DFT results

SnSrTi2O6 in P4mm
functional: GGA-PBE
remark: without LO-TO splitting
ω_max(Γ): 837 cm^-1

In2ScAlN4 in Cm, using the In2GaAlN4 cell parameters
functional: PET-MAD-S 1.6 (machine-learned potential)
remark: without LO-TO splitting
ω_max(Γ): 707 cm^-1

B2 ruthenium monosilicide
functional: GGA-PBEsol
remark: without LO-TO splitting
ω_max(Γ): 238 cm^-1

ScInO3 in R3c, under 3 GPa pressure
functional: GGA-PBEsol
remark: without LO-TO splitting
ω_max(Γ): 639 cm^-1

RuAl2 in I4/mmm, ε = +2% along [100], all other strain components zero
functional: SevenNet-0 (machine-learned potential)
remark: without LO-TO splitting
ω_max(Γ): 333 cm^-1

In2Ga2N3As in R3m
functional: PET-OMat-S (machine-learned potential)
remark: without LO-TO splitting
ω_max(Γ): 613 cm^-1

Ti2CN in P4/mmm, -1.6% uniaxial strain parallel to [100]
functional: PET-MAD-S 1.6 (machine-learned potential)
remark: without LO-TO splitting
ω_max(Γ): 572 cm^-1

InBGaAl2As5 in R3m
functional: GFN1-xTB (tight binding)
remark: without LO-TO splitting
ω_max(Γ): 606 cm^-1

cubic perovskite CaMoO3, using the SrMoO3 cell parameters
functional: PBEsol+U
remark: without LO-TO splitting
ω_max(Γ): 654 cm^-1

Si2GeSn in P-4m2, -1% biaxial strain in the (001) plane
functional: PET-MAD-S 1.6 (machine-learned potential)
remark: without LO-TO splitting
ω_max(Γ): 384 cm^-1

AgLiClBr in P3m1, biaxially strained by +1% in the (10-10) plane
functional: GGA-PBE
remark: without LO-TO splitting
ω_max(Γ): 269 cm^-1

ZrPCl in P3m1, biaxially strained by +2.4% in the (0001) plane
functional: DFT-LDA
remark: without LO-TO splitting
ω_max(Γ): 346 cm^-1

hafnium oxide in P2_1/c, using the TiO2 cell parameters
functional: GGA-PBEsol
remark: without LO-TO splitting
ω_max(Γ): 861 cm^-1
experiment: unstrained HfO2 (monoclinic, P21/c): highest zone-centre phonon 774 cm⁻¹ (highest Raman-active mode, Raman spectroscopy)

AlIn3As4 in P-43m, using the AlGa3As4 cell parameters
functional: r2SCAN meta-GGA
remark: without LO-TO splitting
ω_max(Γ): 418 cm^-1

CaF2-type cobalt disilicide, biaxially strained by +1.6% in the (001) plane
functional: rev-vdW-DF2
remark: without LO-TO splitting
ω_max(Γ): 343 cm^-1

magnesium orthosilicate in P-3m1, biaxially strained by -3% in the (10-10) plane
functional: rigid-ion Morse (force field)
remark: without LO-TO splitting
ω_max(Γ): 913 cm^-1
experiment: unstrained Mg2SiO4 (Fd-3m): highest zone-centre phonon 834 cm⁻¹ (Raman)

β′-MgAg, biaxially strained by -0.75% in the (111) plane
functional: GGA-PBEsol
remark: without LO-TO splitting
ω_max(Γ): 217 cm^-1

SnGe3 in P-3m1, +4.5% biaxial strain in the (0001) plane
functional: PET-OMAD-S (machine-learned potential)
remark: without LO-TO splitting
ω_max(Γ): 251 cm^-1

TaNbSe3 in P2_1/m
functional: PET-OMAD-S (machine-learned potential)
remark: without LO-TO splitting
ω_max(Γ): 300 cm^-1

A-type lutetium oxide
functional: GGA-PBEsol
remark: without LO-TO splitting
ω_max(Γ): 533 cm^-1
experiment: Lu2O3 (Ia-3): highest zone-centre phonon 612 cm⁻¹ (Raman)

CdZnSc4O8 in F-43m
functional: GGA-PBEsol
remark: without LO-TO splitting
ω_max(Γ): 648 cm^-1

Ga2TeSe in R3m, ε_biax = -3.6% in the (0001) plane, all other strains zero
functional: rev-vdW-DF2
remark: without LO-TO splitting
ω_max(Γ): 297 cm^-1

Mg2CdZnO4 in P3m1, biaxially strained by +1% in the (11-20) plane
functional: PET-OMat-S (machine-learned potential)
remark: without LO-TO splitting
ω_max(Γ): 598 cm^-1

HfZrS2Se2 in P-3m1, ε = +3% along [1-100], all other strain components zero
functional: MACE-MPA-0+D3(BJ) (machine-learned potential)
remark: without LO-TO splitting
ω_max(Γ): 303 cm^-1

Hf2Ti2VN5 in C2/m
functional: MACE-MPA-0 (machine-learned potential)
remark: without LO-TO splitting
ω_max(Γ): 594 cm^-1

NiCu3As2 in P-4m2
functional: MACE-MPA-0 (machine-learned potential)
remark: without LO-TO splitting
ω_max(Γ): 201 cm^-1

Na3OCl in Pm-3m, +2% biaxial strain in the (111) plane
functional: GGA-PBEsol
remark: without LO-TO splitting
ω_max(Γ): 390 cm^-1

LiSbS2 in R-3m
functional: GGA-PBE
remark: without LO-TO splitting
ω_max(Γ): 285 cm^-1

NbMo2 in P-3m1, +2.4% biaxial strain in the (0001) plane
functional: r2SCAN meta-GGA
remark: without LO-TO splitting
ω_max(Γ): 222 cm^-1

BeZnO2 in P3m1, biaxially strained by -1.5% in the (0001) plane
functional: GGA-PBE
remark: without LO-TO splitting
ω_max(Γ): 826 cm^-1

AlIn2GaO6 in R3
functional: GGA-PBE
remark: without LO-TO splitting
ω_max(Γ): 625 cm^-1

alpha-NiS in P63/mmc, +2.4% biaxial strain in the (0001) plane, other dimensions held
functional: r2SCAN meta-GGA
remark: without LO-TO splitting
ω_max(Γ): 275 cm^-1
experiment: unstrained NiS (R3m): highest zone-centre phonon 370 cm⁻¹ (Raman)